Simulation summary

At the HSE06 level, ZnV2O4 (I41/amd) (remark: not the ground state; doubtful: the cells may be in different spin or electronic states, so their differences needn't come from the stated change) shows a DOS near E$_{F}$ (about ±0.4 eV) of 0.005 states/eV per atom.
At the PBEsol level, an YScSn(001) slab (#129) (film 8.1 angstroms in thickness) shows a surface formation energy of 0.78 J/m².
At the LDA level, the (11-20) surface of Ti4CuGaN2 (P-6m2) (5.9 Å film) shows a DOS near E$_{F}$ (about ±0.2 eV) of 0.735 states/eV per atom.
According to r²SCAN+SOC, a neutral hafnium-on-copper antisite in Hf$_{2}$Pd$_{2}$Cu$_{2}$InGa (#115) (32 atoms per supercell, pure elements as reference) (remark: doubtful: it includes the strain energy of another functional's geometry) has an E$_{form}$ of 1.13 eV.
According to SevenNet-0 (machine-learned potential), Hf$_{2}$RhZn (#123) has a c$_{11}$ of 119.1 GPa, a c$_{12}$ of 132.6 GPa, a c$_{13}$ of 119.8 GPa, a c$_{33}$ of 132.8 GPa and a c$_{44}$ of 18.68 GPa.
At the HSE06 level, a calcium dopant on a barium site in Ba$_{2}$Au (#139) (sublattice concentration 1/18) shows a DOS near E$_{F}$ (about ±0.4 eV) of 0.797 states/eV per atom.
According to HSE06, a Pd$_{7}$AlGe$_{2}$(100) slab (#139) (film 4.0 angstroms in thickness) has a calculated bandgap of 0.00 eV.
According to r2SCAN, a FeRh$_{5}$Pt$_{4}$(110) slab (#123) (film 7.7 angstroms in thickness) (remark: not the ground state; doubtful) has an E$_{vac}$ − E$_{F}$ of 5.23 eV.
According to PBEsol, the (100) surface of PrCo2Si2 (I4/mmm) (5.8 Å film) has an average nearest-neighbor distance ⟨d$_{NN}$⟩ of 2.367 Å, a film thickness measured between the outermost atomic centers of 4.121 Å and a shortest interatomic contact of 2.167 Å.
At the r2SCAN level, Co$_{4}$PtNi$_{2}$ (#160) shows a V/N of 11.6 Å^3/atom.
At the LDA level, HfV$_{3}$Ga$_{2}$N$_{2}$ (#156) shows a DOS near E$_{F}$ (about ±0.4 eV) of 0.675 states/eV per atom.
According to PBEsol, Sb substituting for Si (site 3 of 4) in TiNi3Si4 (Pmc21) (6.25% Sb) has a DOS near E$_{F}$ (about ±0.4 eV) of 0.441 states/eV per atom.
At the LDA level, an aluminum dopant on a silicon site in ThSi2-type yttrium disilicide (#141) (sublattice concentration 1/20) (remark: doubtful: it includes the strain energy of another functional's geometry) shows an energy of substitution of -0.10 eV.
According to r2SCAN, Te substituting for Pt in PtN2 (Pa-3) (1 in 8) (remark: doubtful) has an energy of substitution of 4.27 eV.
According to LDA, B31 nickel monosilicide (remark: doubtful: it includes the strain energy of another functional's geometry) has a ΔE$_{f}$ of -0.54 eV per atom. As measured, NiSi (Pnma) has a formation enthalpy of -85.9 kJ/mol.
At the PBEsol level, a neutral vacant silver site (site 1 of 2) in MgAg$_{6}$Al (#123) (32 atoms per supercell, pure elements as reference) shows an E$_{form}$ of 0.95 eV.
At the r2SCAN level, a (110) film of Mn2FeGa (about 8 Å thick) (remark: doubtful) shows an E$_{vac}$ − E$_{F}$ of 4.51 eV.
At the r2SCAN level, Sc$_{3}$CoAg$_{2}$ (#65) shows a ΔE$_{f}$ of -0.25 eV per atom.
At the HSE06 level, BaZnSe$_{2}$ (#62) shows a ΔE$_{f}$ of -1.54 eV per atom.
According to r2SCAN, a neutral vacant hafnium site in L21 HfCo$_{2}$Al (32 atoms per supercell, pure elements as reference) has an E$_{form}$ of 5.27 eV.
At the HSE06+D3 level, Sb$_{2}$SeTe$_{2}$ (#2) shows a calculated bandgap of 0.42 eV. In the lab, Sb2SeTe2 (alloy, R-3m) shows a band gap of 0.24 eV (300 K, infrared transmission).
At the r2SCAN level, Mg2BiN (R-3m) shows a ΔE$_{f}$ of -0.65 eV per atom.
According to sX-LDA, Pb substituting for Pt in PtTe2 (P-3m1) (1 in 9) has a DOS near E$_{F}$ (about ±0.4 eV) of 0.359 states/eV per atom.
At the PBEsol level, a hafnium dopant on a vanadium site (site 1 of 3) in V$_{5}$Mo (#164) (sublattice concentration 1/30) shows a DOS near E$_{F}$ (about ±0.4 eV) of 1.383 states/eV per atom.
According to r2SCAN, a neutral vacant silver site in Cs$_{2}$LuAgCl$_{6}$ (#225) (40-site supercell) has a mean outward relaxation of the nearest neighbours around the defect of 0.049 Å and a maximum host-atom displacement of 0.123 Å.
According to OFR2, a neutral bismuth-on-antimony antisite in BiSbAs$_{2}$ (#6) (32-site supercell) has a DOS near E$_{F}$ (about ±0.4 eV) of 0.145 states/eV per atom.
At the optB88-vdW level, an InGa$_{4}$NAs$_{4}$(010) slab (#8) (film 5.9 angstroms in thickness) shows a calculated minimum direct band gap of 0.879 eV.
At the PBEsol level, a Ti$_{4}$SiC$_{2}$As(11-20) slab (#187) (film 4.6 angstroms in thickness) shows a DOS near E$_{F}$ (about ±0.2 eV) of 0.574 states/eV per atom.
According to HSE06, Sc$_{8}$As$_{4}$S$_{3}$ (#12) has a DOS near E$_{F}$ (about ±0.4 eV) of 0.347 states/eV per atom.
At the SevenNet-l3i5 (machine-learned potential) level, RuCo2Ni (P4/mmm) shows a B$_{0}$ of 272 GPa.
According to r²SCAN+rVV10, Sc substituting for Bi in rhombohedral Bi2Se3 (R-3m) (25% Sc) (remark: doubtful) has a unit-cell parameter c of 29.19 Å.
According to r²SCAN+D3(BJ), AgGaP$_{2}$Se$_{4}$S$_{2}$ (#5) has a V/N of 22.5 Å^3/atom.